Relaxed structures from a DFT study of Li on Ge's site in GeSe2 (I-42d)

They can include metastable forms and reference structures, such as a clean host or a free molecule. Learned potentials proposed many of the starting structures, and made any amorphous part.

A periodic cell (Ge15LiSe32, charge -1), relaxed in r2SCAN+rVV10 with forces of up to 0.18 eV/Å left:
48
Lattice="-11.5864 0 0 0 -11.5864 0 -5.7932 -5.7932 9.6418" pbc="T T T"
Se -4.376 -10.149 1.12
Se -7.245 -7.242 1.079
Se -4.356 -4.342 1.08
Se -7.243 -1.444 1.113
Se -10.039 -9.725 1.249
Se -1.476 -7.195 1.161
Se -10.142 -4.42 1.166
Se -1.551 -1.843 1.24
Li -11.597 -11.569 1.396
Ge -5.806 -8.657 2.311
Ge -5.808 -2.928 2.305
Ge -11.501 -8.469 2.436
Ge -11.696 -3.113 2.425
Se -4.352 -13.095 3.511
Se -7.246 -10.068 3.538
Se -4.364 -7.205 3.519
Se -7.243 -4.384 3.512
Se -10.189 -13.223 3.601
Se -13 -9.954 3.601
Se -10.27 -7.052 3.907
Se -12.932 -4.538 3.892
Ge -8.73 -8.629 4.744
Ge -2.886 -2.958 4.719
Ge -3.003 -8.664 4.796
Ge -8.601 -2.925 4.796
Se -13.112 -13.005 5.916
Se -10.096 -10.185 5.91
Se -4.44 -4.247 5.927
Se -7.159 -13.038 5.952
Se -4.442 -10.139 5.952
Se -7.174 -7.363 5.97
Se -13.314 -7.274 6.239
Se -9.868 -4.325 6.238
Ge -14.546 -11.572 7.137
Ge -8.655 -11.618 7.126
Ge -8.417 -5.864 7.313
Ge -14.766 -5.708 7.29
Se -10.148 -13.036 8.325
Se -13.044 -10.152 8.321
Se -13.099 -15.939 8.365
Se -15.938 -13.031 8.363
Se -7.254 -10.175 8.351
Se -10.071 -7.221 8.4
Se -6.576 -16.461 8.609
Se -16.583 -6.694 8.597
Ge -11.591 -11.587 9.528
Ge -11.604 -5.793 9.529
Ge -5.806 -11.601 9.583

A periodic cell (Ge31LiSe64, charge -1), relaxed in r2SCAN+rVV10:
96
Lattice="0 -11.5864 -9.6418 -11.5864 0 -9.6418 11.5864 0 -9.6418" pbc="T T T"
Li -0.024 -11.573 -27.688
Se -1.291 -10.063 -25.28
Ge -2.846 -8.717 -24.12
Ge 2.924 -8.605 -23.985
Se -4.331 -10.114 -22.907
Se -1.48 -7.243 -22.865
Se 1.505 -10.111 -22.814
Ge -2.941 -11.578 -21.668
Ge 2.838 -5.731 -21.608
Se 4.433 -10.212 -20.452
Se -7.376 -10.079 -20.501
Se -1.474 -10.149 -20.471
Se 1.373 -7.191 -20.468
Se -1.565 -4.35 -20.455
Se -4.387 -7.24 -20.445
Ge -5.911 -11.503 -19.29
Ge -0.073 -5.758 -19.254
Ge 5.793 -5.792 -19.264
Ge -5.793 -5.794 -19.191
Se 7.348 -10.24 -18.065
Se -4.428 -10.114 -18.065
Se 1.434 -10.131 -18.097
Se 4.408 -7.297 -18.076
Se -1.483 -7.249 -18.063
Se -9.932 -9.833 -18.002
Se -7.244 -7.234 -17.984
Se -4.344 -4.348 -17.99
Se 1.338 -4.338 -18.022
Se -1.662 -1.76 -18.007
Ge 0 -8.674 -16.893
Ge 5.889 -8.748 -16.925
Ge -5.79 -8.66 -16.77
Ge -11.361 -8.577 -16.791
Ge -0.228 -3.007 -16.793
Ge -5.8 -2.927 -16.771
Se 1.482 -7.207 -15.764
Se -1.444 -10.129 -15.69
Se 4.398 -10.123 -15.699
Se 7.294 -7.291 -15.71
Se 4.287 -4.298 -15.708
Se -4.298 -7.261 -15.558
Se -7.292 -4.324 -15.558
Se 1.289 -1.523 -15.64
Se -7.154 -10.064 -15.456
Se -4.437 -1.523 -15.455
Se -10.146 -7.096 -15.37
Se -1.447 -4.49 -15.378
Ge 2.98 -8.606 -14.557
Ge 8.606 -2.985 -14.558
Ge 2.841 -2.869 -14.476
Ge -2.841 -8.724 -14.39
Ge -2.925 -2.981 -14.345
Se 1.434 -9.949 -13.401
Se 4.402 -7.172 -13.321
Se 7.182 -4.414 -13.318
Se 4.33 -1.47 -13.269
Se 1.475 -4.344 -13.22
Se -1.507 -1.471 -13.179
Se -4.16 -10.21 -13.096
Se -1.394 -7.362 -13.106
Se -7.252 -7.166 -13.099
Se -4.337 -4.418 -13.098
Se -10.195 -4.221 -13.099
Se -7.429 -1.373 -13.095
Ge 2.948 -5.776 -12.052
Ge 2.652 -11.455 -12.042
Ge -2.841 -5.856 -11.967
Ge 8.634 -5.815 -12.049
Ge 2.939 -0.011 -12.027
Se -0.788 -10.684 -10.871
Se 7.37 -1.508 -10.862
Se -10.807 -0.9 -10.86
Se 1.557 -7.239 -10.819
Se -1.378 -4.397 -10.824
Se 4.383 -4.352 -10.804
Se -4.436 -1.375 -10.81
Se 1.468 -1.437 -10.832
Se -4.309 -7.252 -10.744
Se -7.282 -4.335 -10.743
Ge -0.001 0 -9.651
Ge 0.071 -5.829 -9.612
Ge 5.909 -0.084 -9.648
Se -1.436 -1.454 -8.453
Se -1.341 -7.248 -8.381
Se -4.409 -4.29 -8.43
Se 1.482 -4.336 -8.425
Se 4.425 -1.472 -8.423
Se -7.35 -1.345 -8.422
Ge -0.001 -2.915 -7.252
Ge -5.894 -2.84 -7.282
Se -1.484 -4.382 -6.126
Se -4.401 -1.467 -6.055
Se 1.441 -1.459 -6.047
Ge 2.84 -2.862 -4.745
Se -1.438 -1.64 -3.76
Ge -2.659 -0.135 -2.405

A periodic cell (Ge15LiSe32, charge +1), relaxed in r2SCAN+rVV10 with forces of up to 0.12 eV/Å left:
48
Lattice="-11.5864 0 0 0 -11.5864 0 -5.7932 -5.7932 9.6418" pbc="T T T"
Ge -5.714 -5.766 0.008
Ge -11.472 -5.69 0.045
Ge -5.759 -11.544 0.054
Li -2.783 -2.809 0.192
Se -1.393 -7.21 1.131
Se -4.258 -10.162 1.237
Se -7.134 -7.219 1.206
Se -10.085 -4.233 1.24
Se -7.164 -1.467 1.221
Se -1.256 -1.292 1.333
Se -4.297 -4.437 1.4
Ge -11.649 -8.792 2.273
Ge -5.705 -8.689 2.401
Ge -5.738 -2.865 2.494
Ge -11.606 -2.825 2.467
Se -10.065 -7.4 3.356
Se -13.016 -10.167 3.601
Se -7.186 -10.139 3.559
Se -4.263 -7.256 3.623
Se -10.078 -13.019 3.665
Se -4.253 -13.042 3.662
Se -7.189 -4.308 3.667
Se -12.858 -4.355 3.798
Ge -8.61 -14.416 4.85
Ge -8.638 -8.718 4.756
Ge -14.405 -14.508 4.872
Ge -14.387 -8.64 4.862
Se -7.152 -12.937 6.006
Se -10.097 -10.083 6.012
Se -7.172 -7.237 5.952
Se -4.297 -4.347 6.042
Se -12.974 -13.018 6.058
Se -4.243 -10.064 6.083
Se -10.011 -4.303 6.122
Se -13.043 -7.225 6.193
Ge -8.631 -11.532 7.189
Ge -8.568 -5.825 7.233
Ge -14.369 -11.524 7.251
Ge -14.521 -5.762 7.395
Se -7.103 -10.095 8.344
Se -7.403 -15.648 8.372
Se -10.04 -12.963 8.437
Se -10.158 -7.198 8.358
Se -12.973 -15.894 8.488
Se -15.843 -12.924 8.473
Se -12.921 -10.088 8.464
Se -16.199 -6.623 9.019
Se -16.847 -15.985 9.467

A periodic cell (Ge31LiSe64, charge +1), relaxed in r2SCAN+rVV10:
96
Lattice="0 -11.5864 -9.6418 -11.5864 0 -9.6418 11.5864 0 -9.6418" pbc="T T T"
Se -1.509 -10.267 -25.437
Ge 2.881 -8.799 -24.183
Se -1.408 -7.263 -22.979
Se -4.299 -10.12 -22.941
Se 1.416 -10.139 -22.909
Ge -2.884 -11.579 -21.707
Ge 2.856 -5.832 -21.724
Ge -8.77 -11.508 -21.549
Se -1.368 -4.409 -20.603
Se 4.334 -10.152 -20.505
Se -7.184 -10.071 -20.514
Se -1.445 -10.133 -20.498
Se 1.428 -7.263 -20.49
Se -4.296 -7.249 -20.498
Ge -5.786 -11.55 -19.297
Ge 0.001 -11.567 -19.289
Ge -5.76 -5.814 -19.3
Ge 5.77 -5.802 -19.293
Ge 0.052 -5.794 -19.249
Li -2.859 -2.873 -19.141
Se 7.2 -10.192 -18.067
Se -4.327 -10.131 -18.082
Se 1.444 -10.129 -18.076
Se 4.347 -7.252 -18.069
Se -7.201 -7.23 -18.076
Se -1.428 -7.215 -18.066
Se 1.419 -4.255 -18.113
Se -1.332 -1.298 -18.053
Se -4.393 -4.459 -17.872
Ge 11.467 -8.873 -17.085
Ge -5.779 -8.711 -16.87
Ge 0.011 -8.676 -16.872
Ge 5.78 -8.707 -16.874
Ge -0.107 -2.842 -16.907
Ge -5.838 -2.873 -16.791
Se -10.089 -7.52 -16.025
Se -7.202 -10.207 -15.7
Se -1.438 -10.119 -15.672
Se 7.302 -7.278 -15.746
Se 1.45 -7.227 -15.674
Se 4.354 -4.305 -15.679
Se 1.42 -1.443 -15.714
Se 4.342 -10.128 -15.64
Se -4.369 -7.282 -15.607
Se -7.291 -4.302 -15.595
Se -1.418 -4.348 -15.608
Se -4.388 -1.444 -15.608
Ge 2.89 -8.67 -14.464
Ge 8.741 -8.72 -14.536
Ge -2.891 -2.901 -14.461
Ge 2.882 -2.847 -14.519
Ge -2.849 -8.675 -14.445
Se -7.331 -7.249 -13.385
Se 1.444 -10.126 -13.284
Se -1.44 -7.156 -13.301
Se 4.362 -7.237 -13.277
Se -10.195 -4.393 -13.275
Se 7.282 -4.35 -13.285
Se 1.491 -4.311 -13.271
Se -1.452 -1.434 -13.275
Se 4.319 -1.419 -13.288
Se -4.351 -4.31 -13.234
Se -4.241 -10.11 -13.142
Se -7.392 -1.493 -13.044
Ge -2.921 -5.783 -12.062
Ge 8.712 -5.843 -12.124
Ge 2.976 -5.722 -12.096
Ge 2.874 0.001 -12.071
Ge 8.771 -0.063 -12.029
Se 7.141 -1.45 -10.963
Se -1.724 -9.871 -10.857
Se -4.388 -7.234 -10.887
Se 1.514 -7.14 -10.874
Se -7.27 -4.396 -10.888
Se 4.44 -4.32 -10.86
Se -4.356 -1.41 -10.871
Se 1.44 -1.43 -10.851
Se -1.482 -4.335 -10.842
Se -10.446 -0.782 -10.294
Se 0.467 -10.153 -9.874
Ge 0.025 -5.737 -9.683
Ge 5.742 -0.009 -9.63
Se -1.445 -7.273 -8.567
Se -4.366 -4.339 -8.473
Se 4.327 -1.501 -8.459
Se -7.221 -1.426 -8.454
Se -1.435 -1.438 -8.451
Se 1.454 -4.344 -8.418
Ge -5.785 -2.885 -7.252
Ge 0.02 -2.861 -7.245
Se -1.412 -4.32 -6.045
Se -4.322 -1.45 -6.029
Se 1.438 -1.422 -6.008
Ge -2.869 -2.896 -4.845
Ge 2.824 -2.878 -4.754
Se -1.381 -1.472 -3.609

A periodic cell (Ge15LiSe32, charge +1), relaxed in r2SCAN+rVV10 with forces of up to 0.13 eV/Å left:
48
Lattice="-11.5864 0 0 0 -11.5864 0 -5.7932 -5.7932 9.6418" pbc="T T T"
Ge -5.772 -11.535 0.035
Ge -11.582 -5.86 0.185
Ge -5.851 -5.8 0.234
Se -10.769 -10.703 1.058
Se -10.15 -4.208 1.135
Se -7.226 -1.458 1.136
Se -0.942 -0.737 1.09
Se -4.323 -10.182 1.317
Se -4.344 -4.336 1.34
Se -7.227 -7.338 1.417
Se -1.465 -7.283 1.385
Ge -11.489 -2.568 2.24
Ge -5.78 -2.799 2.448
Ge -11.732 -8.97 2.48
Ge -5.74 -8.772 2.589
Se -13.088 -3.942 3.286
Se -10.112 -7.567 3.485
Se -9.958 -12.941 3.61
Se -7.17 -4.387 3.569
Se -4.505 -12.867 3.749
Se -13.18 -10.276 3.794
Se -7.175 -10.269 3.773
Se -4.324 -7.331 3.81
Ge -8.867 -3.155 4.595
Ge -2.878 -14.266 4.763
Ge -8.681 -8.83 4.884
Ge -14.447 -8.74 5.047
Se -10.45 -4.567 5.56
Se -4.056 -4.443 5.795
Se -12.811 -7.306 5.977
Se -7.335 -7.222 6.033
Se -13 -13.028 6.134
Se -10.115 -10.322 6.109
Se -4.327 -10.153 6.298
Se -7.471 -13.683 6.453
Ge -8.91 -5.695 6.956
Ge -14.264 -5.893 7.174
Ge -14.454 -11.639 7.394
Ge -8.806 -11.698 7.502
Li -5.23 -16.059 8.107
Se -7.742 -15.404 8.078
Se -15.969 -6.931 8.219
Se -12.912 -15.909 8.383
Se -7.192 -10.287 8.462
Se -13.039 -10.188 8.609
Se -9.923 -7.081 8.554
Se -15.869 -13.098 8.673
Se -10.241 -13.101 8.701

A periodic cell (Ge31LiSe64, charge +1), relaxed in r2SCAN+rVV10:
96
Lattice="0 -11.5864 -9.6418 -11.5864 0 -9.6418 11.5864 0 -9.6418" pbc="T T T"
Ge -0.142 -8.893 -26.389
Se -1.634 -10.111 -25.035
Se 1.51 -10.1 -22.81
Se -1.461 -7.116 -22.791
Se -4.387 -10.053 -22.738
Ge -2.913 -11.553 -21.64
Ge 2.982 -11.542 -21.626
Se -7.308 -10.217 -20.57
Se -1.435 -10.12 -20.457
Se 4.451 -10.061 -20.486
Se -4.288 -7.106 -20.464
Se 1.483 -7.11 -20.457
Se -1.346 -4.149 -20.468
Ge 0.03 -11.545 -19.261
Ge 0.098 -5.591 -19.264
Ge 5.897 -11.445 -19.229
Se -4.42 -10.149 -18.178
Se 1.46 -10.074 -18.058
Se -7.246 -7.177 -18.113
Se 4.328 -7.174 -18.06
Se -1.376 -7.082 -18.127
Se -4.291 -4.263 -18.107
Se 1.55 -4.12 -18.092
Se -10.761 -10.724 -18.047
Se 7.289 -10.007 -17.964
Se -0.918 -0.759 -17.959
Ge -5.861 -8.712 -16.987
Ge 0.015 -8.574 -16.928
Ge 5.758 -2.896 -16.9
Ge -5.702 -2.82 -16.87
Ge 5.822 -8.533 -16.813
Ge 0.199 -2.606 -16.844
Se -1.439 -10.143 -15.858
Se -7.341 -10.146 -15.806
Se -10.198 -7.377 -15.768
Se -4.352 -7.257 -15.808
Se -7.161 -4.321 -15.774
Se -1.339 -4.115 -15.847
Se 4.337 -9.989 -15.695
Se 1.337 -7.138 -15.589
Se 4.406 -4.348 -15.595
Se -4.251 -1.401 -15.633
Se 7.206 -7.096 -15.531
Se 1.637 -1.369 -15.437
Ge -3.078 -8.896 -14.728
Ge -8.698 -8.7 -14.496
Ge 2.868 -8.587 -14.474
Ge -2.789 -2.852 -14.47
Ge 8.607 -8.541 -14.273
Ge 3.018 -2.919 -14.325
Se -4.616 -10.255 -13.615
Se -4.169 -4.549 -13.452
Se 1.548 -10.241 -13.429
Se -7.249 -7.218 -13.351
Se -10.096 -4.362 -13.392
Se -7.139 -1.466 -13.442
Se 4.326 -7.219 -13.199
Se 1.49 -4.325 -13.16
Se 7.269 -4.192 -13.177
Se -1.434 -1.455 -13.138
Se 4.442 -1.44 -13.118
Se -1.582 -7.843 -12.953
Ge -3.015 -11.39 -12.313
Ge -8.656 -0.195 -12.151
Ge -8.671 -5.752 -12.126
Ge 2.891 -5.815 -11.965
Ge 8.742 -5.6 -11.963
Ge -2.94 -5.883 -11.942
Se -1.85 -9.5 -11.25
Li 0.634 -10.305 -10.971
Se -7.224 -4.276 -10.97
Se -10.322 -1.212 -11.024
Se -4.348 -1.453 -10.85
Se 1.427 -7.304 -10.772
Se -4.48 -7.249 -10.815
Se -1.411 -4.484 -10.845
Se 4.287 -4.326 -10.77
Se 1.538 -1.383 -10.764
Se 7.574 -1.173 -10.68
Ge -5.879 -5.709 -9.667
Ge -5.873 -0.04 -9.703
Ge 5.818 -5.717 -9.618
Ge -0.036 -5.916 -9.518
Se -4.385 -4.342 -8.46
Se -7.296 -1.493 -8.484
Se -1.412 -1.473 -8.495
Se 1.403 -4.416 -8.405
Se 4.469 -1.359 -8.447
Se -1.506 -7.348 -8.339
Ge -0.005 -2.902 -7.233
Se 1.504 -1.471 -6.116
Se -4.362 -1.432 -6.131
Se -1.466 -4.287 -5.984
Ge 2.959 -2.913 -4.908
Ge -2.916 -2.797 -4.844
Se -1.47 -1.283 -3.688

A periodic cell (Ge31LiSe64, charge +1), relaxed in r2SCAN+rVV10:
96
Lattice="0 -11.5864 -9.6418 -11.5864 0 -9.6418 11.5864 0 -9.6418" pbc="T T T"
Ge -0.184 -8.958 -26.481
Se -1.625 -10.193 -25.079
Ge 2.808 -8.718 -24.103
Ge -2.999 -8.646 -23.955
Se -4.428 -10.13 -22.757
Se 1.447 -10.113 -22.774
Se -1.469 -7.248 -22.785
Ge -2.872 -5.755 -21.593
Se 4.354 -10.111 -20.479
Se 1.432 -7.085 -20.482
Se -1.524 -10.188 -20.404
Se -4.281 -7.239 -20.408
Se -1.411 -4.264 -20.402
Se -7.56 -10.396 -20.32
Ge 5.888 -11.523 -19.339
Ge -5.816 -5.853 -19.254
Ge 0.058 -5.652 -19.157
Se -4.446 -10.205 -18.092
Se 1.427 -10.088 -18.14
Se 7.312 -10.068 -18.124
Se -7.288 -7.307 -18.096
Se 4.404 -7.214 -18.087
Se -4.33 -4.395 -18.114
Se -10.658 -10.803 -17.959
Se -1.386 -7.149 -18.043
Se 1.523 -4.208 -17.987
Se -0.816 -0.836 -18.048
Ge -5.866 -8.752 -16.87
Ge 0.02 -8.664 -16.872
Ge 5.849 -8.665 -16.893
Ge 5.786 -3.034 -16.801
Ge 0.154 -2.668 -16.755
Se -1.487 -10.092 -15.752
Se 4.378 -10.126 -15.769
Se -10.225 -7.455 -15.842
Se -4.406 -7.248 -15.777
Se -7.223 -4.313 -15.81
Se -1.382 -4.185 -15.783
Se -4.241 -1.423 -15.797
Se -7.321 -10.167 -15.633
Se 1.48 -7.276 -15.624
Se 7.205 -7.216 -15.589
Se 4.387 -4.465 -15.532
Se 1.643 -1.449 -15.4
Ge 2.931 -8.762 -14.482
Ge -2.941 -8.649 -14.544
Ge 8.746 -2.982 -14.455
Ge -2.871 -2.864 -14.498
Ge 2.987 -3.018 -14.276
Se -6.949 -1.304 -13.627
Se -4.432 -10.095 -13.434
Se -1.475 -7.2 -13.385
Se -7.397 -7.021 -13.446
Se -4.322 -4.343 -13.351
Se 1.486 -10.277 -13.319
Se 4.332 -7.361 -13.181
Se 7.282 -4.34 -13.177
Se -1.495 -1.47 -13.166
Se 1.468 -4.442 -13.148
Se 4.397 -1.513 -13.095
Se -9.985 -3.722 -12.939
Ge -2.915 -11.371 -12.145
Ge -2.905 -5.813 -12.123
Ge 2.854 -5.959 -11.965
Ge -2.969 -0.03 -11.982
Ge 2.927 -0.013 -11.992
Ge -8.624 -5.685 -11.935
Se -9.695 -2.064 -11.243
Se -1.262 -10.335 -11.018
Se -4.347 -7.289 -10.96
Li 11.01 -1.216 -10.973
Se 7.317 -1.347 -10.926
Se 1.362 -7.411 -10.822
Se -1.474 -4.457 -10.811
Se 4.292 -4.46 -10.813
Se -7.087 -4.318 -10.805
Se -4.442 -1.507 -10.843
Se 1.445 -1.448 -10.813
Ge -5.684 -5.853 -9.652
Ge -0.087 -5.973 -9.618
Ge -5.881 -0.12 -9.581
Ge -0.015 -0.023 -9.615
Se 1.391 -4.482 -8.486
Se 4.436 -1.415 -8.532
Se -1.535 -7.442 -8.44
Se -4.302 -4.386 -8.41
Se -1.447 -1.488 -8.405
Se -7.266 -1.556 -8.31
Ge 0.003 -2.992 -7.284
Ge 5.875 -2.857 -7.344
Se 1.456 -1.428 -6.209
Se -4.317 -1.584 -6.033
Se -1.315 -4.427 -5.939
Ge 3.097 -2.673 -5.081
Se -1.524 -1.317 -3.782
Ge 3.038 -0.172 -2.678

A periodic cell (Ge15LiSe32, charge -2, net moment 1 μB), relaxed in r2SCAN+rVV10:
48
Lattice="-11.5864 0 0 0 -11.5864 0 -5.7932 -5.7932 9.6418" pbc="T T T"
Ge -11.586 -5.83 0.005
Li -11.614 -11.506 0.054
Se -10.01 -9.966 1.145
Se -1.533 -1.607 1.099
Se -7.237 -7.271 1.175
Se -10.199 -4.37 1.232
Se -4.344 -4.338 1.165
Se -7.224 -1.438 1.224
Se -4.365 -10.158 1.252
Se -1.407 -7.232 1.265
Ge -11.453 -8.725 2.354
Ge -5.797 -8.681 2.433
Ge -11.729 -2.906 2.355
Ge -5.772 -2.888 2.397
Se -10.174 -13.055 3.476
Se -13.009 -10.137 3.532
Se -4.274 -13.086 3.613
Se -4.313 -7.25 3.599
Se -7.224 -4.315 3.599
Se -7.227 -10.071 3.708
Se -10.216 -7.216 3.748
Se -13.006 -4.395 3.727
Ge -8.76 -2.88 4.744
Ge -14.414 -8.701 4.773
Ge -8.692 -8.61 4.888
Ge -14.485 -2.978 4.888
Se -7.286 -13.021 5.924
Se -10.168 -4.383 5.882
Se -13.048 -13.037 6.032
Se -10.131 -10.135 6.039
Se -4.311 -10.122 5.981
Se -13.022 -7.216 5.966
Se -7.266 -7.21 6.139
Se -4.353 -4.365 6.131
Ge -14.497 -11.584 7.217
Ge -8.684 -11.6 7.203
Ge -14.537 -5.921 7.312
Ge -8.664 -5.615 7.279
Se -13.033 -15.982 8.393
Se -15.916 -13.045 8.423
Se -7.198 -10.182 8.379
Se -10.149 -7.157 8.377
Se -7.348 -15.798 8.46
Se -10.094 -13.043 8.46
Se -13.049 -10.158 8.451
Se -15.857 -7.331 8.515
Ge -11.591 -17.37 9.634
Ge -11.582 -11.602 9.632

A periodic cell (Ge15LiSe32, net moment 1 μB), relaxed in r2SCAN+rVV10 with forces of up to 0.11 eV/Å left:
48
Lattice="-11.5864 0 0 0 -11.5864 0 -5.7932 -5.7932 9.6418" pbc="T T T"
Se -7.262 -7.171 1.045
Se -4.403 -10.157 1.146
Se -1.401 -7.327 1.103
Se -4.352 -4.309 1.063
Se -7.24 -1.46 1.073
Se -10.153 -4.428 1.208
Se -9.857 -9.669 1.343
Se -1.352 -1.58 1.352
Li -10.742 -11.979 1.477
Ge -5.849 -8.638 2.245
Ge -5.806 -2.921 2.3
Ge -11.513 -8.518 2.522
Ge -11.717 -3.125 2.464
Se -7.539 -9.994 3.34
Se -4.336 -13.075 3.478
Se -4.408 -7.255 3.524
Se -7.273 -4.364 3.485
Se -13.016 -10.056 3.578
Se -10.29 -13.261 3.784
Se -13.032 -4.567 3.803
Se -10.363 -7.025 3.966
Ge -2.897 -2.939 4.704
Ge -8.546 -14.478 4.83
Ge -2.974 -8.696 4.764
Ge -8.823 -8.579 4.835
Se -13.099 -13.007 5.903
Se -7.12 -12.95 5.939
Se -4.424 -10.151 5.935
Se -4.452 -4.192 5.944
Se -10.141 -10.184 5.967
Se -7.152 -7.418 5.987
Se -13.297 -7.265 6.181
Se -9.796 -4.319 6.276
Ge -14.542 -11.592 7.13
Ge -8.641 -11.595 7.155
Ge -14.752 -5.704 7.219
Ge -8.37 -5.881 7.324
Se -13.107 -15.95 8.341
Se -15.971 -13.026 8.343
Se -10.15 -13.022 8.311
Se -13.076 -10.134 8.315
Se -7.278 -10.145 8.43
Se -10 -7.215 8.46
Se -16.56 -6.691 8.549
Se -6.529 -16.483 8.575
Ge -11.58 -11.547 9.499
Ge -11.598 -5.794 9.511
Ge -5.799 -11.592 9.591

A periodic cell (Ge15LiSe32, net moment 1 μB), relaxed in r2SCAN+rVV10 with forces of up to 0.16 eV/Å left:
48
Lattice="-11.5864 0 0 0 -11.5864 0 -5.7932 -5.7932 9.6418" pbc="T T T"
Se -4.365 -4.384 1.019
Se -4.376 -10.123 1.077
Se -7.262 -7.237 1.051
Se -10.216 -4.297 1.122
Se -7.206 -1.418 1.132
Se -10.123 -9.76 1.223
Se -1.517 -7.139 1.178
Li -11.613 -11.665 1.423
Se -1.742 -1.926 1.404
Ge -5.768 -2.937 2.24
Ge -5.82 -8.647 2.281
Ge -11.54 -8.459 2.416
Ge -11.72 -3.175 2.56
Se -4.095 -13.161 3.363
Se -7.282 -10.055 3.481
Se -4.387 -7.204 3.507
Se -7.198 -4.339 3.504
Se -10.248 -13.198 3.629
Se -13.002 -9.936 3.634
Se -10.264 -7.027 3.829
Se -12.921 -4.626 3.997
Ge -8.737 -8.6 4.699
Ge -3.067 -8.689 4.787
Ge -14.423 -3.025 4.845
Ge -8.589 -2.889 4.78
Se -7.153 -12.983 5.904
Se -4.492 -10.218 5.884
Se -10.119 -10.142 5.877
Se -7.185 -7.342 5.936
Se -13.092 -13.014 5.971
Se -4.494 -4.238 5.979
Se -9.865 -4.305 6.192
Se -13.408 -7.317 6.282
Ge -14.582 -11.572 7.136
Ge -8.659 -11.549 7.088
Ge -8.442 -5.858 7.285
Ge -14.803 -5.715 7.329
Se -10.12 -13.004 8.273
Se -13.085 -10.142 8.314
Se -7.223 -10.126 8.307
Se -10.121 -7.225 8.338
Se -13.157 -15.938 8.39
Se -15.956 -13.018 8.4
Se -16.64 -6.717 8.577
Se -6.631 -16.49 8.664
Ge -11.624 -11.605 9.473
Ge -11.6 -5.774 9.497
Ge -5.844 -11.583 9.577

A periodic cell (Ge15LiSe32, net moment 1 μB), relaxed in r2SCAN+rVV10 with forces of up to 0.18 eV/Å left:
48
Lattice="-11.5864 0 0 0 -11.5864 0 -5.7932 -5.7932 9.6418" pbc="T T T"
Se -7.2 -7.249 1.027
Se -4.293 -4.403 1.019
Se -4.311 -10.144 1.059
Se -10.198 -4.313 1.149
Se -7.148 -1.452 1.129
Se -10.094 -9.741 1.168
Se -1.478 -7.15 1.177
Li -11.096 -11.913 1.51
Se -1.628 -1.843 1.464
Ge -5.699 -2.959 2.234
Ge -5.766 -8.668 2.256
Ge -11.529 -8.503 2.411
Ge -11.699 -3.211 2.606
Se -4.041 -13.181 3.368
Se -7.237 -10.075 3.449
Se -4.344 -7.228 3.494
Se -7.126 -4.361 3.501
Se -13.007 -9.979 3.599
Se -10.221 -13.249 3.716
Se -10.248 -7.066 3.819
Se -12.918 -4.663 4.013
Ge -8.687 -8.616 4.669
Ge -3.022 -8.705 4.784
Ge -8.502 -2.926 4.801
Ge -14.407 -3.051 4.868
Se -7.08 -12.985 5.893
Se -10.051 -10.161 5.86
Se -4.451 -10.217 5.9
Se -7.134 -7.348 5.89
Se -13.073 -13.043 5.997
Se -4.475 -4.266 6.006
Se -9.794 -4.334 6.201
Se -13.359 -7.333 6.276
Ge -8.598 -11.563 7.08
Ge -14.537 -11.568 7.151
Ge -8.381 -5.901 7.29
Ge -14.763 -5.751 7.334
Se -10.063 -13.018 8.26
Se -13.02 -10.141 8.307
Se -7.18 -10.131 8.313
Se -10.083 -7.262 8.325
Se -13.121 -15.977 8.405
Se -15.896 -13.022 8.417
Se -16.598 -6.78 8.584
Se -6.592 -16.562 8.714
Ge -11.557 -11.611 9.459
Ge -11.541 -5.805 9.496
Ge -5.805 -11.596 9.575

A periodic cell (Ge15LiSe32, charge +2, net moment 1 μB), relaxed in r2SCAN+rVV10:
48
Lattice="-11.5864 0 0 0 -11.5864 0 -5.7932 -5.7932 9.6418" pbc="T T T"
Se -4.336 -4.502 0.95
Se -4.432 -10.019 0.965
Se -7.27 -7.267 1.087
Se -1.38 -7.259 1.15
Se -10.276 -4.145 1.067
Se -9.842 -10.233 1.236
Se -7.185 -1.417 1.183
Li -2.108 -10.992 1.391
Se -2.022 -1.993 1.527
Ge -5.731 -3.02 2.123
Ge -11.471 -8.697 2.291
Ge -5.819 -8.635 2.335
Ge -11.729 -3.174 2.641
Se -3.743 -13.296 3.167
Se -10.021 -7.251 3.485
Se -4.307 -7.229 3.497
Se -7.098 -4.316 3.529
Se -10.267 -13.163 3.61
Se -7.166 -10.103 3.599
Se -12.891 -10.043 3.685
Se -12.92 -4.754 3.941
Ge -8.634 -2.915 4.739
Ge -3.044 -8.727 4.806
Ge -8.604 -8.648 4.806
Ge -14.303 -3.178 4.97
Se -4.411 -10.419 5.748
Se -7.193 -13.028 5.884
Se -10.075 -10.121 5.925
Se -9.998 -4.43 5.942
Se -12.993 -13.107 6.008
Se -7.152 -7.227 6.037
Se -4.503 -4.252 6.055
Se -13.477 -7.38 6.414
Ge -14.523 -11.667 7.136
Ge -8.639 -11.572 7.115
Ge -8.582 -5.786 7.266
Ge -14.767 -5.652 7.47
Se -13.023 -15.893 8.319
Se -10.056 -13.084 8.261
Se -13.061 -10.216 8.305
Se -7.191 -10.145 8.334
Se -10.141 -7.249 8.344
Se -15.941 -13.073 8.41
Se -7.148 -16.089 8.6
Ge -11.616 -11.72 9.432
Se -16.337 -6.132 9.357
Ge -11.609 -5.806 9.49
Ge -5.777 -11.583 9.557
